Computed values

We ran GFN1-xTB (tight binding) on α-elemental tin (space group No. 227) and found that its Vickers hardness (empirical estimate) is 2.639 GPa, its longitudinal speed of sound in a polycrystal is 3.783 km/s, its transverse speed of sound in a polycrystal is 1.747 km/s and its elastic Debye temperature is 180.1 K. When Sn (Fd-3m) is measured, the Debye temperature is 210 K (gray, calorimetric, low-temperature limit). When Sn (I41/amd) is measured, the Vickers hardness is 0.05 GPa, the longitudinal speed of sound is 3.3 km/s (isotropic) and the transverse speed of sound is 1.67 km/s (293 K, isotropic solid).

When gallium monoarsenide is calculated with DFT (PBE), the Vickers hardness (empirical estimate) is 6.098 GPa, the longitudinal speed of sound in a polycrystal is 4.767 km/s, the transverse speed of sound in a polycrystal is 2.827 km/s and the elastic Debye temperature is 324.2 K. In the lab, it shows a Knoop hardness of 7.5 GPa, a longitudinal speed of sound of 5.24 km/s, a transverse speed of sound of 3.35 km/s (single crystal, 300 K, piezoelectrically active shear mode) and a Debye temperature of 350 K.

We ran DFT (PBE) on gallium(III) antimonide and found that its Vickers hardness (empirical estimate) is 4.310 GPa, its longitudinal speed of sound in a polycrystal is 3.976 km/s, its transverse speed of sound in a polycrystal is 2.320 km/s and its elastic Debye temperature is 246.6 K. Measurements on GaSb (F-43m) find a Knoop hardness of 4.4 GPa, a longitudinal speed of sound of 4.26 km/s (298 K), a transverse speed of sound of 2.52 km/s and a Debye temperature of 266 K (zincblende, 300 K).

We ran Tersoff (force field) on diamond-cubic Ge (space group Fd-3m) and found that its Vickers hardness (empirical estimate) is 8.765 GPa, its longitudinal speed of sound in a polycrystal is 5.361 km/s, its transverse speed of sound in a polycrystal is 3.300 km/s and its elastic Debye temperature is 383.3 K. In experiments on Ge (Fd-3m), the microindentation hardness is 7.644 GPa, the longitudinal speed of sound is 5400 m/s (low frequency), the transverse speed of sound is 3.2 km/s (cubic) and the Debye temperature is 378 K (diamond cubic, calorimetric, from low-temperature heat capacity).

When elemental silicon is calculated with GFN1-xTB (tight binding), the Vickers hardness (empirical estimate) is 7.095 GPa, the longitudinal speed of sound in a polycrystal is 8.314 km/s, the transverse speed of sound in a polycrystal is 4.706 km/s and the elastic Debye temperature is 556.2 K. In the lab, Si (Fd-3m) shows a Vickers hardness of 12 GPa, a longitudinal speed of sound of 8429 m/s, a transverse speed of sound of 5.34 km/s and a Debye temperature of 640 K (diamond, 300 K).

When gallium monophosphide is calculated with GFN1-xTB (tight binding), the Vickers hardness (empirical estimate) is 5.982 GPa, the longitudinal speed of sound in a polycrystal is 5.722 km/s, the transverse speed of sound in a polycrystal is 3.267 km/s and the elastic Debye temperature is 382.7 K. Measurements on GaP (F-43m) find a Vickers hardness of 940 kgf/mm² (sphalerite, 50 g load, square pyramid), a longitudinal speed of sound of 6.32 km/s (298 K), a transverse speed of sound of 3.75 km/s and a Debye temperature of 450 K (zincblende, 0 K).